NbV4Pt5 [P4/mmm], Fe-for-Pt substitution (site 3 of 3), 20% Fe doping by r²SCAN+SOC → density of states N(E) averaged over approximately EF ± 0.4 eV 0.857 states/eV per atom
indium sulphide [P1], Sb-for-S substitution (site 2 of 3), 1-in-21 replacement by HSE06+D3(BJ) (remark: doubtful) → calculated largest energy gap near the Fermi level 0.745 eV [observed: undoped In2S3 (I41/amd): band gap 2.12 eV (powder, optical characterisation)]
Ga3AlN2As2 [P3m1], Si substituting for As (next to 1 Al and 3 Ga), 1 in 8 by PBEsol+D3(BJ) → density of states N(E) averaged over approximately EF ± 0.4 eV 0.151 states/eV per atom
Ti2Rh3, (001) film, about 8 Å thick, with Ir for the outermost Rh by r2SCAN meta-GGA → work function φ 4.67 eV
NaBGeO4 [I-4] by mBEEF (remark: doubtful) → harmonic mean of the directional hole effective masses 2.705 mₑ
Pb2TeS [Pmmm] by DFT (PBEsol) → volume per atom 29.6 Å3/atom
Ga8PAs4Sb3 [R3m], neutral As interstitial, 48-atom cell, from the pure elements by r2SCAN meta-GGA → formation energy E_f 3.00 eV
MgAg2SiS4 [I-42m] by MACE-MPA-0+D3(BJ) (machine-learned potential) (remark: without LO-TO splitting) → maximum zone-center phonon frequency (no LO-TO splitting) 482 cm⁻¹
La2SnSe5 [Pbam], (100) surface, film thickness 8.1 Å by DFT-LDA → ionization energy 6.00 eV
HfAg5 [P4/mmm] by HISS → volume per atom 18.4 Å3/atom
CrMoFe [Cmmm] by r²SCAN+SOC (remark: doubtful) → density of states N(E) averaged over approximately EF ± 0.4 eV 0.641 states/eV per atom, maximum local spin moment 2.742 μ_B, maximum on-site orbital magnetic moment (absolute value) 0.049 μ_B
SbS2, Te-for-S substitution (next to 1 Sb) in a sheet, 1-in-20 replacement by HSE06 hybrid DFT (remark: doubtful: the cells may differ in a second way, such as a distortion that only some of them made, so their differences needn't come from the stated change) → CBM depth below vacuum 3.16 eV
MoSi2-type Au2Al, Ag-for-Al substitution, 1-in-9 replacement by HSE06 hybrid DFT → density of states N(E) averaged over approximately EF ± 0.4 eV 0.211 states/eV per atom
Pb7S3Se4 [C2/m], neutral vacant Pb site (next to 2 S and 4 Se), vs. pure elements, 28 atoms/cell by HSE06 hybrid DFT (remark: doubtful: it includes the strain energy of another functional's geometry) → formation energy E_f 2.66 eV
BaCa3Co2Na2N2 [Fmmm] by HSE06 hybrid DFT → volume per atom 20.9 Å3/atom
cubic cadmium peroxide, neutral Li at an interstitial site, calculated in a cell of 24 atoms by DSH → calculated largest energy gap near the Fermi level 3.660 eV, calculated E_gap (HOMO-LUMO) 3.660 eV, total spin magnetic moment of the cell 1 μ_B, maximum local spin moment 0.521 μ_B
Ba2Au6ZnGa [R-3m] by PET-MAD-S 1.6 (machine-learned potential) → lowest optical phonon frequency at Γ (imaginary shown as negative) 26.52 cm⁻¹
ZnGePAs [I212121], Si-for-Ge substitution, 1-in-8 replacement by r²SCAN+D3(BJ) → energy of substitution -0.33 eV
Y2PbTe4 [C2/m], (001) surface, 6.8 Å film by DFT-LDA → CBM depth below vacuum 5.31 eV
NbAsSe5 [P21/m], two-dimensional (2D) nanosheet, layer count 2 by v2-sregTM (remark: doubtful) → density of states N(E) averaged over approximately EF ± 0.2 eV 0.348 states/eV per atom
Rh4NiAuGa2 [P4/mmm], Ge-for-Ga substitution (next to 4 Ni and 8 Rh), 1-in-8 replacement by r2SCAN meta-GGA → density of states N(E) averaged over approximately EF ± 0.4 eV 0.773 states/eV per atom, degree of spin polarisation around EF -17.11 %, total spin magnetic moment of the cell 8.705 μ_B, maximum local spin moment 1.011 μ_B
Zr5Ti5Ge6 [Amm2] by HSE06 hybrid DFT → density of states N(E) averaged over approximately EF ± 0.4 eV 0.410 states/eV per atom
RhPt3 [I4/mmm], (100) surface, 7.8 Å film by HSE12s → density of states N(E) averaged over approximately EF ± 0.2 eV 0.991 states/eV per atom
Ni3PdPt4Sn4 [Cm] by PET-OMat-S (machine-learned potential) → volume per atom 16.8 Å3/atom
CsSnSb [P63mc], (11-20) surface, film thickness 9.0 Å by HSE06 hybrid DFT → calculated band gap Eg 0.96 eV
L12 FePd3 [Pm-3m], (311) surface, 6.9 Å film by HSE03 (remark: doubtful: it includes the strain energy of another functional's geometry) → surface energy γ 1.64 J/m^2
cubic indium(III) nitride, Ni-for-In substitution, 6.25% Ni doping by r2SCAN meta-GGA → lattice constant a 4.964 angstrom, ⟨d⟩ from the doped site to its 4 NNs 1.970 angstrom, relative change in volume per atom -2.093 %
V3W3N4 [P4mm], (110) surface, film thickness 6.1 Å by MS-B86bl (remark: doubtful: it includes the strain energy of another functional's geometry) → surface energy γ 1.79 J/m^2
LaPdIn2, (001)-oriented film, ~11 Å thick, outermost In replaced by Sn by rev-vdW-DF2 → work function φ 4.18 eV
V2Pt [I4/mmm], (001) surface, film thickness 11.8 Å by HSE12 → work function φ 4.65 eV
iridium monoboride [P-6m2], (11-20) surface, film thickness 4.5 Å by optB86b-vdW → density of states N(E) averaged over approximately EF ± 0.2 eV 0.635 states/eV per atom
BaIrAs2 [Cmcm], (100) surface, film thickness 11.5 Å by vdW-DF2 → work function φ 3.05 eV